When WSnTe₄ (P3m1) is calculated with rev-vdW-DF2, the formation energy from the elements is 0.16 eV/atom. Experiment gives TiRu (Pm-3m) a volume of 14.47 Å³/atom (diffraction). When B2 TiRu is calculated with DFT-LDA, the mean atomic volume is 13.8 Å^3/atom. When KHgSb (P6₃mc) is calculated with WC (remark: without LO-TO splitting), the top zone-centre optical mode is 127 cm^-1. We ran HSE06@PBE on YGaAl4N6 (Cm) (+4.5% biaxial strain in the (100) plane) and found that its calculated bandgap energy is 3.59 eV. When ZnS (P63mc) is measured, the band gap is 3.85 eV (4H). We ran RPBE on 4H-ZnS and found that its calculated direct gap E_g,dir is 2.045 eV. We ran DFT-LDA on Pb₂SnI₆ (P3̄m1) (remark: without LO-TO splitting) and found that its top zone-centre optical mode is 158 cm^-1. When SnSe (Pnma) is measured, the shear modulus is 9.7 GPa (ultrasonic pulse echo). When SnSe (α, Pnma) is measured, the Young's modulus is 39 GPa and the Poisson's ratio is 0.22. We ran GGA-PBE on rock-salt SnSe (Fm-3m) and found that its Voigt–Reuss–Hill shear modulus is 29.45 GPa, its Hill-averaged Young's modulus is 73.54 GPa, its elastic tensor component C11 is 123.5 GPa, its elastic tensor component C12 is 11.31 GPa, its elastic tensor component C44 is 18.55 GPa and its Poisson's ratio ν_H in the Hill approximation is 0.248. When Na₂SiO₃ (Cmc2₁) is calculated with GLLB-SC, the calculated direct gap E_g,dir is 8.222 eV.